| crystal | symmetry | case | functional | remark | result | experiment |
|---|---|---|---|---|---|---|
| ZnGa2SeS3 | Cm | - | LDA | - | mean atomic volume 20.4 Å^3/atom | - |
| NiAs-type AlAs | P63/mmc | +1.2% biaxial strain in the (0001) plane | r²SCAN | without LO-TO splitting | highest Γ-point phonon frequency 414 cm⁻¹ | unstrained AlAs (zinc blende, F-43m): highest zone-centre phonon 363 cm⁻¹ (Raman) |